DFT results

crystal & space group & case & experiment & method & remark & volume [Å³ per atom] \\
\hline
PtRh3Y4 & No. 123 & - & - & r²SCAN & - & 20 \\
Au3Mo4O12 & No. 204 & (001) plane strained biaxially by +2% & - & r²SCAN & - & 12 \\
CuIr3Zr2Si4 & No. 115 & (001) plane strained biaxially by +2% & - & GGA-PBEsol & - & 16 \\
GaAlNi6Si4 & No. 191 & - & - & r²SCAN & - & 13 \\
Heusler AlCo2Nb & No. 225 & under uniaxial strain of -0.5% in the [001] direction & - & vdW-DF2 & - & 14 \\
HfSeS4 & No. 10 & - & - & r2SCAN+D3(BJ) & - & 22 \\
Ni3Fe3Mn2 & No. 166 & - & - & GGA-PBEsol & doubtful & 10 \\
SnRu4Nb3 & No. 166 & - & - & HSE03 & - & 16 \\
Pb4BaS5 & No. 71 & - & - & WC & - & 27 \\
Au5La & No. 216 & - & - & r²SCAN & - & 20 \\
CdAg4La5 & No. 123 & - & - & GGA-PBEsol & - & 27 \\
WTl2Br6 & No. 225 & (111) plane strained biaxially by -3% & - & GGA-PBEsol & - & 28 \\
MoTaC2 & No. 187 & - & - & r²SCAN & - & 11 \\
CCl4 & No. 43 & - & - & rev-vdW-DF2 & - & 26 \\
Sn3Zn3Se5Te & No. 12 & - & - & PET-MAD-S 1.6 (machine-learned potential) & - & 24 \\
Ni3Se4 & No. 227 & - & Ni3Se4 (C2/m): volume 16.79 Å³/atom (diffraction) & SevenNet-0 (machine-learned potential) & - & 18 \\
VSn3N & No. 12 & - & - & r²SCAN & doubtful: the cells may differ in a second way, such as a distortion that only some of them made, so their differences needn't come from the stated change & 21 \\
AlIn3N3P & No. 156 & - & - & PET-OMat-S (machine-learned potential) & - & 17 \\
Al5CuCo4 & No. 166 & - & - & r²SCAN & - & 12 \\
Sn4PtNiFe2V4 & No. 82 & - & - & r²SCAN & - & 17 \\
SnO & Cmce & - & SnO (P4/nmm): volume 18.13 Å³/atom (296 K, diffraction) & DFT-LDA & doubtful: it relaxed to a cell whose proportions differ from the given one's by over 8% & 16 \\
Li2BaCd2Ge2 & R-3m & +2% uniaxial strain along [1-100] & - & GGA-PBEsol & - & 22 \\
SnPb5S3Te3 & No. 156 & under uniaxial strain of +1.2% in the [0001] direction & - & r²SCAN & - & 30 \\
Nb5Si3 & No. 140 & P = 12 GPa & Nb5Si3 (I4/mcm) at ambient pressure: volume 15.91 Å³/atom (diffraction) & GGA-PBEsol & - & 15 \\
C32H16O6 & No. 14 & P = 1 GPa & C32H16O6 (P21/c) at ambient pressure: volume 10.56 Å³/atom (diffraction) & rVV10 & - & 9 \\
AlIn5P4As2 & No. 156 & (11-20) plane strained biaxially by +2% & - & SevenNet-0+D3(BJ) (machine-learned potential) & - & 26 \\
CoRh7 & No. 139 & - & - & MACE-MPA-0 (machine-learned potential) & - & 14 \\
Ni3YSi2 & No. 191 & - & - & MACE-MPA-0 (machine-learned potential) & - & 14 \\
Cd2Mg5S4Se3 & R3m & - & - & PET-OMat-S (machine-learned potential) & - & 26 \\
C7H3F2P & No. 11 & - & - & r2SCAN+D3(BJ) & - & 13 \\
AuNb3 & No. 223 & (001) plane strained biaxially by -2.4% & unstrained AuNb3 (Pm-3n): volume 17.66 Å³/atom (diffraction) & GGA-PBEsol & - & 17 \\
Ga3PdPt2LaCa2 & No. 38 & - & - & HSE & - & 21 \\